| formula | space group | system | theory | remark | result | experiment |
|---|---|---|---|---|---|---|
| NaLiC2 | Imm2 | - | HSE06@PBE | - | calculated bandgap energy 4.71 eV | - |
| lanthanum scandium indium oxide (La2ScInO6) | #14 | (010) surface, 8.8 Å slab | DFT-PBEsol | - | nearest-neighbor distance averaged over all atoms 2.125 angstrom; distance between the top and bottom atomic planes of the slab 7.636 angstrom; min. internuclear distance 1.980 angstrom | - |
| Pt2GeSi | #31 | (100) surface, 7.3 Å slab | PW91 | doubtful | near-Fermi-level density of states (DOS, window half-width ≈ 0.2 eV) 0.407 states/eV per atom | - |
| Cd2SSe | #156 | neutral missing cadmium atom (v_Cd) (next to 1 S and 3 Se), 32-atom supercell, elemental reference states | PET-OMat-S (machine-learned potential) | - | E_form 3.13 eV | - |
| aluminium arsenide | - | (110) surface, 6.1 Å slab | HSE06@PBE | - | VBM depth below vacuum 5.76 eV | AlAs (F-43m): ionisation energy = 6 eV |
| BiSbSe3 | #160 | two-dimensional crystal, N = 2 layers | PET-OMAD-S+D3(BJ) (machine-learned potential) | - | cleavage energy E_cl 0.68 J m⁻² | - |
| elemental sulfur | #152 | bromine substitutional (Br_S), biaxial ε_∥ = +1.5% on (0001), doping level 1/24 | HSE06@PBE | - | calculated occupied-unoccupied gap 1.209 eV; cell spin magnetic moment 1 Bohr magnetons; maximum spin magnetic moment on a single atom 0.234 Bohr magnetons | - |
| rock-salt ScN | Fm-3m | - | PET-MAD-S 1.6 (machine-learned potential) | - | mean atomic volume 11.2 Å³/atom | volume = 10.94 Å³/atom (diffraction) |
| magnesium cadmium telluride (MgCdTe2) | #156 | (11-20) surface, 4.5 Å slab | PET-OMat-S+D3(BJ) (machine-learned potential) | - | surface energy σ 0.36 J m⁻² | - |
| aluminium nitride | - | (11-20) surface, 6.3 Å slab | PBE0@PBE | - | VBM depth below vacuum 7.14 eV | AlN (P63mc): ionisation energy = 9.5 eV (air-exposed epitaxial film, unchanged after sputter and anneal, synchrotron ARUPS) |
| magnesium zinc tin oxide (MgZnSn2O6) | #146 | copper dopant on a zinc site (Cu_Zn), 1 out of 4 | DFT-PBEsol | - | cell spin magnetic moment 1 Bohr magnetons; maximum spin magnetic moment on a single atom 0.626 Bohr magnetons | - |
| Ba2CaHfZr2O9 | #38 | - | DFT-PBEsol | doubtful: the cell and its end members may not have kept one structure | mixing enthalpy with respect to Amm2 Ba2CaHf3O9 and Amm2 Ba2CaZr3O9 -0.566 meV atom⁻¹ | - |